DFT-r2SCAN run on RhPt5 (space group P4/mmm) finished: mean atomic volume = 15 Å³ per atom
DFT-r2SCAN run on Ti8Nb (space group C2/m) finished: mean atomic volume = 17 Å³ per atom
DFT-r2SCAN run on Li2Ca4Si4O13 (space group P-1) finished: mean atomic volume = 13 Å³ per atom
DFT-r2SCAN run on ZrFeSi (space group Pnma), NSP calculation finished: mean atomic volume = 15 Å³ per atom
DFT-r2SCAN run on MnP-type PdSi (space group Pnma) finished: mean atomic volume = 15 Å³ per atom; vs experimental value: volume = 14.65 Å³/atom (diffraction)
DFT-r2SCAN run on Ti3SiC2 (space group P6_3/mmc), NSP calculation finished: mean atomic volume = 12 Å³ per atom; vs experimental value: Ti3SiC2 (P63/mmc): volume = 11.89 Å³/atom (diffraction)
r2SCAN+rVV10 run on Rb2S3 (space group Cmc2_1) finished: mean atomic volume = 29 Å³ per atom; vs experimental value: volume = 30.28 Å³/atom (diffraction)
DFT-r2SCAN run on Ba5Y2Al2ZrO13 (space group P6_3/mmc) finished: mean atomic volume = 17 Å³ per atom
r2SCAN+rVV10 run on hexagonal ZnTe (space group P6_3mc) finished: mean atomic volume = 28 Å³ per atom; vs experimental value: volume = 27.59 Å³/atom (diffraction)
r2SCAN+rVV10 run on cubic Na2S finished: mean atomic volume = 23 Å³ per atom; vs experimental value: volume = 23.39 Å³/atom (diffraction)
r2SCAN+rVV10 run on Cs2K4Co2O5 (space group P4_2/mnm) finished: mean atomic volume = 20 Å³ per atom
DFT-r2SCAN run on LiBaSb (space group P63/mmc) finished: mean atomic volume = 32 Å³ per atom; vs experimental value: volume = 31.22 Å³/atom (293 K, diffraction)